{"formula": "hexagonal close-packed aluminium", "measured": "Al (fcc, Fm-3m): bulk modulus = 76 GPa", "xc": "EAM (force field)", "bulk modulus [GPa]": 81}
{"formula": "SrBa3Si8", "sg": "R32, rhombohedral", "xc": "PET-OMat-S (machine-learned potential)", "remark": "without LO-TO splitting", "highest zone-center phonon [cm-1]": 348}
{"formula": "β-trisilicon tetranitride", "sg": "P63/m, hexagonal", "case": "+1.2% biaxial strain in the (0001) plane", "xc": "LDA", "energy relative to the unstrained cell [meV/atom]": 4.906, "mean in-plane stress, positive in tension [GPa]": 6.674}
{"formula": "GaAlNAs", "sg": "P3m1", "case": "on the lattice of GaAlNP", "xc": "LDA", "theoretical band gap [eV]": 0.00}
{"formula": "AlCrO2Cl2", "sg": "Pmm2, orthorhombic", "case": "+1.5% uniaxial strain along [010]", "xc": "rev-vdW-DF2", "longest distance from Cl to its first shell of neighbours [Å]": 2.313, "mean transverse strain [%]": -0.335}
{"formula": "magnesium metavanadate", "sg": "C2/m, monoclinic", "case": "-1.6% uniaxial strain along [100]", "measured": "unstrained MgV2O6 (C2/m): volume = 11.28 Å³/atom (diffraction)", "xc": "GGA-PBEsol", "volume [Å³/atom]": 13.0}
{"formula": "FeCoNi", "sg": "Amm2", "case": "-1.5% biaxial strain in the (001) plane", "xc": "EAM (force field)", "volume [Å³/atom]": 11.0}
{"formula": "NiCo2FeB2", "sg": "Cm, monoclinic", "xc": "PET-OMat-S (machine-learned potential)", "remark": "without LO-TO splitting", "highest zone-center phonon [cm-1]": 516}
{"formula": "MgZnO2", "sg": "P4/mmm", "case": "+1% biaxial strain in the (001) plane", "xc": "WC", "energy relative to the unstrained cell [meV/atom]": 1.494, "mean in-plane stress, positive in tension [GPa]": 2.655}
{"formula": "BiSbS3", "case": "freestanding sheet, +1.5% uniaxial strain in its plane, at right angles to a shortest lattice vector, other dimensions held", "xc": "LDA", "remark": "doubtful", "ionization potential [eV]": 6.03}
{"formula": "Ge3Si5C4", "sg": "Pm, monoclinic", "case": "at 15 GPa", "xc": "GGA-PBE", "density of states within about 0.4 eV of the Fermi level [states/eV per atom]": 0.176}
{"formula": "NbCr2Si6", "sg": "C222", "xc": "GGA-PBE", "volume [Å³/atom]": 13.0}